Simulation summary

formula; space group; system; theory; remark; result; lab value
ordered GaSe0.25S0.75; P-3m1, no. 164; P-3m1 ordering, 17% unlike pairs; PET-OMat-S+D3(BJ) (machine-learned potential); -; incompressibility 35 GPa; -
N7 Nb1 Ti4 Zr2; R-3m, no. 166; biaxially strained by +1.5% in the (0001) plane; r²SCAN+rVV10; -; "near-Fermi-level density of states (DOS, window half-width ≈ 0.4 eV) 0.392 states/eV per atom; strain-induced change in total energy 6.829 meV per atom; mean in-plane stress σ∥ (positive = tensile) 7.070 GPa"; -
Se4 Sn1 Ti1; P-3m1, no. 164; biaxially strained by +0.5% in the (0001) plane; PBE+D3(BJ); -; strain perpendicular to the (0001) plane -0.428 %; -
alpha-Zr2N2S; -; biaxially strained by +2.4% in the (11-20) plane; DFT-PBEsol; -; strain perpendicular to the (11-20) plane -1.936 %; -
rocksalt germanium carbide; Fm-3m, no. 225; -; DFT-PBEsol; -; incompressibility 181 GPa; -
TlGaTe2; I4/mcm; -; DFT-PBEsol; -; volume 29 Å³/atom; volume 30.48 Å³/atom (diffraction)
aluminum nitride; -; -; GW (G0W0@PBE); -; calculated band gap 5.5 eV; band gap 6.2 eV (adamantine, 300 K)
ordered Hg0.8Cd0.2Se0.2Te0.8; I-4, no. 82; -; DFT-r2SCAN; -; "density 7.288 g/cm³; mean nearest-neighbour (NN) spacing 2.768 Å; cell length a 10.27 Å; unit cell dimension c 6.502 Å; average distance from the Cd site to its 4 nearest neighbors 2.833 Å"; -
CaSe2; I4/mmm; -; PBE+D3(BJ); -; "cell length a 3.903 Å; unit cell dimension c 9.901 Å; density 4.361 g/cm³; mean nearest-neighbour (NN) spacing 2.647 Å; shortest Se nearest-neighbour distance 2.460 Å; maximum distance from Se to its first-shell neighbors 2.460 Å"; -
La1 Lu2 O6 Y1; P4/mmm, no. 123; -; DFT-r2SCAN; -; frequency of the lowest Γ-point optical mode (negative values denote imaginary frequencies) -247.0 cm^-1; -
ordered Ta0.25Nb0.75N; C2, no. 5; -; rVV10; doubtful: the k-points may have missed a band edge, or a crossing of bands; hole eff. mass (directional harmonic avg.) 0.823 m0; -
ordered Ga0.5Al0.5P0.5Sb0.5; P3m1, no. 156; -; MACE-MPA-0 (machine-learned potential); -; ΔEf -0.3 eV/atom; -